DFT results

CaMgIn2I6 (space group No. 6); HSE06; calculated minimum direct band gap 3.393 eV
Al2PAs (space group P-4m2), at 1 GPa; HSE06; calculated minimum direct band gap 2.140 eV
Ga4AlP4As (space group I-4m2); MS0; calculated minimum direct band gap 1.933 eV
HfSn2S6 (space group No. 148); HSE06+D3; calculated minimum direct band gap 1.994 eV
MgZnO2 (space group No. 160); DD-RSH-CAM; calculated minimum direct band gap 4.991 eV [measured: MgZnO2 (alloy, P63mc): band gap = 4.5 eV (film)]
Rb2AgInI4 (space group P2/m); HSE06; calculated minimum direct band gap 3.409 eV
In4GaP3As2 (space group No. 44); GW (G0W0 from r2SCAN); calculated minimum direct band gap 0.971 eV
Be4CdZn3S8 (space group P3m1); PBEsol+D3(BJ); calculated minimum direct band gap 2.056 eV
Mg4S2SeTe (space group C2/m); AM05; calculated minimum direct band gap 0.939 eV
In2Ga3P2As3 (space group No. 44), +2% biaxial strain in the (001) plane; r2SCAN; calculated minimum direct band gap 0.659 eV
GaPSSe3 (space group No. 1), on the lattice of GaAsSSe3; HSE06; calculated minimum direct band gap 3.100 eV
BiGaO3 (space group Cm), at 9 GPa; PBEsol; calculated minimum direct band gap 2.594 eV
F (space group Fmmm), at 3 GPa; LDA; calculated minimum direct band gap 2.131 eV
MgO (space group Fm-3m), -1% uniaxial strain along [001]; HSE06; calculated minimum direct band gap 6.637 eV [measured: unstrained MgO (rocksalt, Fm-3m): band gap = 7.5 eV (direct)]
Cd4HgS5 (space group No. 160); HSE06; calculated minimum direct band gap 1.520 eV
hexagonal ZnSe, -3% biaxial strain in the (10-10) plane; TASK; calculated minimum direct band gap 3.000 eV [measured: unstrained ZnSe (wurtzite, P63mc): band gap = 2.83 eV]
HgZn4Te5 (space group P3m1); DD-r2SCANH; calculated minimum direct band gap 1.378 eV
InAl2NAs2 (space group No. 44), -2.25% biaxial strain in the (100) plane; r2SCAN+SOC; calculated minimum direct band gap 0.769 eV
CdZn4Se4Te (space group No. 8), on the lattice of MgZn4Se4Te; r2SCAN; calculated minimum direct band gap 1.441 eV
Cu3VSSe3 (space group No. 160); DD-r2SCANH; calculated minimum direct band gap 2.321 eV
BN (space group F-43m), +1.5% shear strain between [110] and [001]; non-SCC DFTB (tight binding); calculated minimum direct band gap 8.620 eV [measured: BN (hexagonal (h-BN), P63/mmc): smallest direct gap = 6.4 eV (film, 300 K, photocurrent spectroscopy)]
Ge2Si3 (space group Imma); HSE06; calculated minimum direct band gap 0.993 eV
BeZn2Te3 (space group Imm2); DD-r2SCANH; calculated minimum direct band gap 3.122 eV
CuPN2 (space group No. 122), -1.2% uniaxial strain along [001]; HSE06; calculated minimum direct band gap 3.652 eV
Lu2CrO6 (space group No. 121), +3% shear strain between [110] and [001]; DSH; calculated minimum direct band gap 5.103 eV
InGa4Sb5 (space group No. 44); HSE06; calculated minimum direct band gap 0.548 eV; hole effective mass mh* harmonically averaged over directions 0.078 m_0
Rb4NaH5 (space group No. 166); LDA; calculated minimum direct band gap 2.563 eV
Sn5S2Se2Te (space group No. 160); HSE06; calculated minimum direct band gap 0.337 eV; hole effective mass mh* harmonically averaged over directions 0.201 m_0
MgScIrSn (space group No. 216); LDA; calculated minimum direct band gap 0.762 eV
Y2AlInO6 (space group No. 8); HSE06; calculated minimum direct band gap 4.381 eV
YSc2In3Te6 (space group No. 12); B1WC (remark: doubtful); calculated minimum direct band gap 0.749 eV
Y2Se3 (space group No. 11); HSE06; calculated minimum direct band gap 2.102 eV